DFT results

| compound | space group | case | method | remark | ω$_{max}$(Γ) [cm-1] | measured |
|---|---|---|---|---|---|---|
| nickel oxide | No. 131 | uniaxial [100] strain of +2% | rigid-ion Morse (force field) | without LO-TO splitting | 775 | unstrained NiO (R-3m): highest zone-centre phonon = 398.6 cm⁻¹ (295 K, infrared reflectivity) |